Crystal & Case & Functional & Volume [Å³/atom] & expt. \\
\hline
black orthorhombic cesium lead triiodide & -2.4% [100] uniaxial strain & DFT-r2SCAN & 46 & unstrained CsPbI3 (Pnma): volume 44.51 Å³/atom (295 K, diffraction) \\